We ran r²SCAN on MoTaNbAl$_9$ (Fmm2) and found that its electron-phonon resistivity at 300 K is 66.1 micro-ohm cm.

When IrGe2 (Pnnm) is calculated with r²SCAN, the electron-phonon resistivity at 300 K is 28.9 micro-ohm cm.

When ZrAs (P63/mmc) is measured, the resistivity is 393 μΩ cm (powder, 300 K, four-lead). When ZrAs (R3m) is calculated with PBEsol (remark: doubtful), the electron-phonon resistivity at 300 K is 43.1 micro-ohm cm.

We ran PBEsol on PtPdAgZn (Pmmm) and found that its electron-phonon resistivity at 300 K is 5.8 micro-ohm cm.

We ran r²SCAN on ScTa2Ru3 (P4/mmm) and found that its electron-phonon resistivity at 300 K is 57.6 micro-ohm cm.

We ran r²SCAN on YNi$_2$Zn$_4$ (I4/mmm) and found that its electron-phonon resistivity at 300 K is 15.5 micro-ohm cm.

When Mo$_4$Pt$_3$Rh (Cmm2) is calculated with r²SCAN, the electron-phonon resistivity at 300 K is 13.7 micro-ohm cm.

When BaAl$_5$ (P6/mmm) is calculated with PBEsol, the electron-phonon resistivity at 300 K is 21.9 micro-ohm cm.